Computed values

Experiment gives YVO4 (I41/amd) an optical gap of 3.78 eV (at an unstated temperature, by optical absorption, on a single crystal). When scheelite-type YVO<sub>4</sub> in I4<sub>1</sub>/a, No. 88 is calculated with HSE06 hybrid DFT, the calculated minimum vertical gap between the valence and conduction bands is 4.40 eV.
When Y<sub>3</sub>Bi<sub>5</sub>O<sub>12</sub> in I-43m, No. 217 is calculated with r2SCAN meta-GGA, the calculated minimum vertical gap between the valence and conduction bands is 3.26 eV.
When ordered Sn<sub>0.5</sub>Ge<sub>0.25</sub>Si<sub>0.25</sub> in I-42d, No. 122 is calculated with HSE06 hybrid DFT, the calculated minimum vertical gap between the valence and conduction bands is 0.59 eV and the bandgap calculated with spin–orbit coupling (SOC) is 0.46 eV.
When Ag2WS4 in I-42m is calculated with r²SCAN+rVV10, the calculated minimum vertical gap between the valence and conduction bands is 1.83 eV.
We ran HSE06 hybrid DFT on Ba3(BO3)2 in R-3c and found that its calculated minimum vertical gap between the valence and conduction bands is 6.07 eV and its bandgap calculated with spin–orbit coupling (SOC) is 6.02 eV.
When Al<sub>4</sub>CO<sub>4</sub> in Cmc2<sub>1</sub>, No. 36 is calculated with HSE06 hybrid DFT, the calculated minimum vertical gap between the valence and conduction bands is 4.98 eV.
We ran HSE06 hybrid DFT on BiAl2O3F3 in P63cm and found that its calculated minimum vertical gap between the valence and conduction bands is 6.38 eV.
Experiment gives GeO2 (P3121) a band gap of 6.6 eV (hexagonal, quartz type) and a density of 4.2797 g/cm³ (α-quartz type, 299 K, X-ray density). We ran HSE06 hybrid DFT on quartz-type GeO<sub>2</sub> and found that its calculated minimum vertical gap between the valence and conduction bands is 5.58 eV and its crystallographic density D<sub>x</sub> is 4.11 g cm⁻³.
When ordered W<sub>0.5</sub>Mo<sub>0.5</sub>O<sub>3</sub> in P3m1, No. 156 is calculated with HSE06 hybrid DFT, the calculated minimum vertical gap between the valence and conduction bands is 3.47 eV.
Measurements on W0.5Mo0.5S2 (alloy, P63/mmc) find a smallest direct gap of 1.85 eV (photoluminescence) and a band gap of 1.4 eV (photoluminescence at ambient conditions). We ran HSE06 hybrid DFT on ordered W<sub>0.5</sub>Mo<sub>0.5</sub>S<sub>2</sub> in P-6m2, No. 187 and found that its calculated minimum vertical gap between the valence and conduction bands is 1.90 eV and its bandgap calculated with spin–orbit coupling (SOC) is 1.33 eV.
We ran HSE06 hybrid DFT on InGa3Sb2As2 in P21 and found that its calculated minimum vertical gap between the valence and conduction bands is 0.82 eV and its bandgap calculated with spin–orbit coupling (SOC) is 0.67 eV.
When SnO2 (Pbcn) is measured, the band gap is 3.74 eV (film, optical transmission). When α-PbO2-type SnO2 in Pbcn is calculated with HSE06 hybrid DFT, the calculated minimum vertical gap between the valence and conduction bands is 3.13 eV.
Experimentally, BeTe (F-43m) has a smallest direct gap of 4.2 eV. We ran HSE06 hybrid DFT on BeTe in F-43m, No. 216 and found that its calculated minimum vertical gap between the valence and conduction bands is 4.49 eV.
In experiments on CuNb3O8 (P21/c), the smallest direct gap is 1.45 eV (powder, optical absorption edge). When CuNb<sub>3</sub>O<sub>8</sub> in P2<sub>1</sub>/c, No. 14 is calculated with HSE06 hybrid DFT, the calculated minimum vertical gap between the valence and conduction bands is 1.86 eV.
We ran HSE06 hybrid DFT on PbMgO3 in R3c and found that its calculated minimum vertical gap between the valence and conduction bands is 2.10 eV.
We ran HSE06 hybrid DFT on stannite Cu<sub>2</sub>HgSiTe<sub>4</sub> in I-42m, No. 121 and found that its calculated minimum vertical gap between the valence and conduction bands is 0.88 eV and its bandgap calculated with spin–orbit coupling (SOC) is 0.62 eV.
We ran r²SCAN+U on Ni<sub>5</sub>Cr<sub>2</sub>O<sub>8</sub> in Immm, No. 71 and found that its calculated minimum vertical gap between the valence and conduction bands is 2.17 eV.
Experiment gives SmTaO4 (C2/c) an optical gap of 3.68 eV (diffuse reflectance). When M-fergusonite SmTaO<sub>4</sub> is calculated with HSE06 hybrid DFT (remark: 4f levels left out), the calculated minimum vertical gap between the valence and conduction bands is 5.86 eV.
We ran HSE06 hybrid DFT on Sn(SO<sub>4</sub>)<sub>2</sub> in Pc, No. 7 and found that its calculated minimum vertical gap between the valence and conduction bands is 4.71 eV, its crystallographic density D<sub>x</sub> is 3.44 g cm⁻³ and its decomposition energy ΔE<sub>d</sub> (compound minus competing phases) is 8 meV/atom.
When Ba<sub>3</sub>Sc<sub>2</sub>WO<sub>9</sub> in P-3m1, No. 164 is calculated with HSE06 hybrid DFT, the calculated minimum vertical gap between the valence and conduction bands is 4.07 eV, the crystallographic density D<sub>x</sub> is 6.60 g cm⁻³ and the decomposition energy ΔE<sub>d</sub> (compound minus competing phases) is -43 meV/atom.
We ran r²SCAN+rVV10 on BaHf<sub>6</sub>N<sub>8</sub> in Pmm2, No. 25 and found that its calculated minimum vertical gap between the valence and conduction bands is 0.36 eV and its bandgap calculated with spin–orbit coupling (SOC) is 0.23 eV.
Measurements on LiZnN (F-43m) find a band gap of 1.91 eV (at an unstated temperature). When LiZnN in F-43m is calculated with HSE06 hybrid DFT, the calculated minimum vertical gap between the valence and conduction bands is 1.95 eV.
When Te<sub>20</sub>O<sub>41</sub> in P1, No. 1 is calculated with HSE06 hybrid DFT, the calculated minimum vertical gap between the valence and conduction bands is 4.10 eV.
We ran HSE06 hybrid DFT on BaZn<sub>3</sub>(NH<sub>2</sub>)<sub>3</sub>ClF<sub>4</sub> in P1, No. 1 and found that its calculated minimum vertical gap between the valence and conduction bands is 5.24 eV, its bandgap calculated with spin–orbit coupling (SOC) is 5.24 eV, its crystallographic density D<sub>x</sub> is 3.50 g cm⁻³ and its decomposition energy ΔE<sub>d</sub> (compound minus competing phases) is 41 meV/atom.
We ran HSE06 hybrid DFT on Ba<sub>4</sub>IrO<sub>7</sub> in Pc, No. 7 and found that its calculated minimum vertical gap between the valence and conduction bands is 2.01 eV.
We ran HSE06 hybrid DFT on AcWN<sub>3</sub> in R3c, No. 161 and found that its calculated minimum vertical gap between the valence and conduction bands is 1.91 eV.
When ordered In<sub>0.25</sub>Ga<sub>0.75</sub>BO<sub>3</sub> in R32, No. 155 is calculated with HSE06 hybrid DFT, the calculated minimum vertical gap between the valence and conduction bands is 4.72 eV.
When Li<sub>2</sub>NdCuOSeS in Pmmn, No. 59 is calculated with HSE06 hybrid DFT (remark: 4f levels left out), the calculated minimum vertical gap between the valence and conduction bands is 3.08 eV.
Measurements on ZnIn2Te4 (I-4) find a smallest direct gap of 1.87 eV (reflectivity), a band gap of 1.4 eV (roughly, a direct gap, at an unstated temperature, by optical absorption) and a density of 5.83 g/cm³ (defect chalcopyrite). When defect chalcopyrite ZnIn<sub>2</sub>Te<sub>4</sub> is calculated with HSE06 hybrid DFT, the calculated minimum vertical gap between the valence and conduction bands is 1.71 eV, the bandgap calculated with spin–orbit coupling (SOC) is 1.41 eV, the crystallographic density D<sub>x</sub> is 5.55 g cm⁻³ and the decomposition energy ΔE<sub>d</sub> (compound minus competing phases) is -16 meV/atom.
When CsGdO<sub>2</sub> in P6<sub>3</sub>/mmc, No. 194 is calculated with HSE06 hybrid DFT, the calculated minimum vertical gap between the valence and conduction bands is 4.21 eV and the bandgap calculated with spin–orbit coupling (SOC) is 4.18 eV.
When CaSi<sub>4</sub>O<sub>9</sub> in C2/m, No. 12 is calculated with HSE06 hybrid DFT, the calculated minimum vertical gap between the valence and conduction bands is 6.67 eV.
We ran HSE06 hybrid DFT on NaBiSe<sub>2</sub> in R-3m, No. 166 and found that its calculated minimum vertical gap between the valence and conduction bands is 1.83 eV.